Calculated properties

Crystal; Space group; Case; measured; Method; Remark; Result
CrTaN2 (010) surface; Cm, monoclinic; 4.1-Å-thick slab; -; DFT-LDA; "not the ground state; doubtful: it includes the strain energy of another functional's geometry"; surface energy 2.0 J/m2
MgZnSc4N4F4; F-43m, cubic; -; -; SevenNet-0 (machine-learned potential); -; "shear modulus (Hill average) 28.06 GPa; Young's modulus (Hill average) 77.30 GPa; elastic constant C11 135.2 GPa; elastic constant C12 90.01 GPa; elastic constant C44 32.44 GPa; highest zone-centre vibration of the computed cell 723.4 cm⁻¹"
Sn2PtS2Se4; Cm, monoclinic; freestanding sheet, 2-layer slab; -; HSE06@PBE; doubtful; electron affinity 4.8 eV
TaNbN; P3m1, trigonal; neutral Nb vacancy (V(Nb)), 27 atoms per supercell, pure elements as reference; -; GGA-PBEsol; -; defect formation energy 3.0 eV
vacancy-ordered double perovskite cesium hexaiodostannate (111) surface; -; 20.9-Å-thick slab; -; r²SCAN; -; calculated smallest direct gap 0.623 eV
Zr2GeSiO8; Cmm2; neutral O vacancy (site 4 of 4), 24-atom cell, from the pure elements; -; MACE-MPA-0 (machine-learned potential); -; defect formation energy 4.5 eV
LiNbO3-type magnesium metasilicate; -; -; MgSiO3 (α1): formation enthalpy = -1548.9 kJ/mol, or -3.2107 eV/atom (298 K); DFT-LDA; doubtful: it includes the strain energy of another functional's geometry; energy of formation -3.1 eV/atom
Fe3Co (010) surface; Cmmm, orthorhombic; 5.9-Å-thick slab; -; DFT-LDA; -; "density of states within about 0.2 eV of the Fermi level 1.040 states/eV per atom; spin polarisation near the Fermi level -37.58 %; largest spin moment on one atom 2.545 μB"
TiCo; Pm-3m; (110) surface, 4.1 Å film; -; r²SCAN; doubtful; net moment 0.0 μB/atom
In2AlNSb2 (100) surface; I-4m2, tetragonal; 8.2-Å-thick slab; -; r²SCAN; doubtful: it includes the strain energy of another functional's geometry; surface energy 0.4 J/m2
Mo; Im-3m; -; volume = 15.58 Å³/atom (diffraction); SevenNet-l3i5 (machine-learned potential); -; volume 16 Å³/atom
Fe2O3; R-3c; (0001) surface, 8.8 Å film; -; r²SCAN; -; net moment 1.0 μB/atom